Calculated properties

Within r²SCAN+D3(BJ), triclinic CH8N4O4S (space group P-1, No. 2) (remark: doubtful) is found to have an average electron effective mass of 6.45 m_e.
Within vdW-DF2, trigonal MnN2Se2 (space group P-3m1, No. 164) ((0001) in-plane biaxial strain of -3%) is found to have a DOS within ~0.2 eV of EF of 0.273 states/eV per atom, a spin polarization near the Fermi level of -49.43 % and a maximum atom-resolved spin moment of 2.637 μ_B.
Within LDA, monoclinic AlGa2InSb4 (space group C2, No. 5) is found to have a computed band gap of 0.4 eV.
Within CHGNet 0.3.0 (machine-learned potential), Ba2HfZrF12 (space group C222) (+0.5% biaxial strain in the (100) plane) is found to have an E_strain of 0.363 meV/atom and a mean in-plane stress (negative in compression) of 0.743 GPa.
triclinic AuNi8PdSn2 (space group P-1, No. 2) (at p = 2.5 GPa) was studied in SOGGA, where its DOS within ~0.4 eV of EF equals 1.270 states/eV per atom.
monoclinic AlAsLaP (space group Cm, No. 8) was studied in WC, where its computed band gap equals 0.0 eV.
Within GLLB-SC, PbCdSe2 (space group P63mc) (remark: doubtful) is found to have an average electron effective mass of 0.31 m_e.
tetragonal S3SeZn4 (space group P-4m2, No. 115) was studied in PBEsol, where its E_f equals -0.8 eV/atom.
Within r²SCAN, Co3GaAl2 (space group I4/mmm) (I4/mmm order with 56% unlike pairs) is found to have a DOS within ~0.4 eV of EF of 0.500 states/eV per atom and a relative energy vs. P4/mmm ordering of 0.851 meV/atom.
tetragonal CuFe2ScZr2 (space group I4mm, No. 107) ((110) in-plane biaxial strain of +3.6%) was studied in r²SCAN, where its V/N equals 17 Å³ per atom.
Within r²SCAN, orthorhombic CoNbSi (space group Imma, No. 74) is found to have a calculated density of 7.783 g cm⁻³, an average nearest-neighbor distance ⟨dNN⟩ of 2.500 Å, a unit-cell edge length a of 4.810 Å, a lattice constant b of 4.836 Å, a unit-cell parameter c of 6.601 Å and an avg. NN distance at the Co site (6 neighbors) of 2.384 Å.
monoclinic In4NiPd5 (space group C2/m, No. 12) was studied in r²SCAN (remark: doubtful), where its DOS within ~0.2 eV of EF equals 0.387 states/eV per atom.
Within PBEsol+U, trigonal ClLa2NO (space group P3m1, No. 156) is found to have a computed band gap of 2.4 eV.
tetragonal Al2CoFeMn2Ni2 (space group P-4m2, No. 115) was studied in TM, where its computed band gap equals 0.0 eV.
cubic B12Y (space group Fm-3m, No. 225) was studied in PBEsol+SOC, where its V/N equals 8 Å³ per atom. As measured, it has a volume of 8.11 Å³/atom (diffraction).
tetragonal AuPd2Pt (space group P4/mmm, No. 123) was studied in PBEsol, where its V/N equals 15 Å³ per atom.
Within mBEEF, trigonal I6NbV (space group P-31m, No. 162) (remark: doubtful: it includes the strain energy of another functional's geometry) is found to have an E_f of -0.8 eV/atom.
tetragonal Pb7Si (space group P-4m2, No. 115) was studied in r²SCAN, where its calculated density equals 7.914 g cm⁻³, its average nearest-neighbor distance ⟨dNN⟩ equals 2.903 Å, its unit-cell edge length a equals 4.728 Å, its unit-cell parameter c equals 13.88 Å and its avg. NN distance at the Pb site (4 neighbors) equals 2.958 Å.
hexagonal AlC2GeTi4 (space group P-6m2, No. 187) was studied in rVV10, where its E_f equals -0.7 eV/atom.
trigonal Cd5MgS4Te2 (space group P3m1, No. 156) was studied in HSE06, where its E_f equals -0.7 eV/atom.
gamma-O2Te (+2% [001] uniaxial strain) was studied in HSE06, where its distance from oxygen to the furthest atom in its first coordination sphere equals 2.073 Å and its mean transverse strain ε_trans equals -0.379 %.
Within PET-OMat-S (machine-learned potential), orthorhombic Co3Ni7 (space group Amm2, No. 38) (-1% [100] uniaxial strain) is found to have an E_strain of 0.527 meV/atom and a tension-positive uniaxial stress of -1.554 GPa.
hexagonal As2NiW (space group P63/mmc, No. 194) was studied in HSE06, where its DOS within ~0.2 eV of EF equals 0.222 states/eV per atom, its polycrystalline shear modulus in the Voigt-Reuss-Hill approximation equals 92.50 GPa, its isotropic Young's modulus in the Voigt–Reuss–Hill (VRH) scheme equals 236.8 GPa, its c11 equals 268.3 GPa, its c12 equals 108.8 GPa and its c13 equals 146.8 GPa.
Within LDA, Sr2SeI2 (space group R-3m) is found to have an E_f of -2.2 eV/atom.
Within r²SCAN, Ga4Al3P3As4 (space group Imm2) is found to have an average electron effective mass of 0.30 m_e.
Li3PSe4 (space group Pmn21) was studied in PBEsol, where its V/N equals 23 Å³ per atom.
Within MACE-MPA-0 (machine-learned potential), orthorhombic Cd3SSeTe (space group Imm2, No. 44) is found to have a V/N of 31 Å³ per atom.
orthorhombic CP4Si2 (space group Aea2, No. 41) was studied in LDA (remark: doubtful: it includes the strain energy of another functional's geometry), where its E_f equals 0.4 eV/atom.
hexagonal Ga2IrTi6 (space group P-62m, No. 189) was studied in HSE06, where its V/N equals 16 Å³ per atom.
trigonal Co2In3 (space group P-3m1, No. 164) was studied in PBEsol, where its c13 equals 65.91 GPa, its c33 equals 232.7 GPa, its c44 equals 56.19 GPa, its maximum atom-resolved spin moment equals 0.363 μ_B, its Poisson's ratio from the Hill-averaged bulk and shear moduli equals 0.295 and its vL (polycrystal) equals 4.595 km/s.
Within PBEsol, tetragonal Mn8PdRu3 (space group P4/mmm, No. 123) (remark: doubtful) is found to have a total magnetic moment per atom of 1.0 μ_B/atom.
La3PdNi2 (space group P4/mmm) was studied in MACE-MPA-0 (machine-learned potential), where its polycrystalline shear modulus in the Voigt-Reuss-Hill approximation equals 9.07 GPa, its isotropic Young's modulus in the Voigt–Reuss–Hill (VRH) scheme equals 25.86 GPa, its c11 equals 86.52 GPa, its c12 equals 41.06 GPa, its c13 equals 44.53 GPa and its c33 equals 91.43 GPa.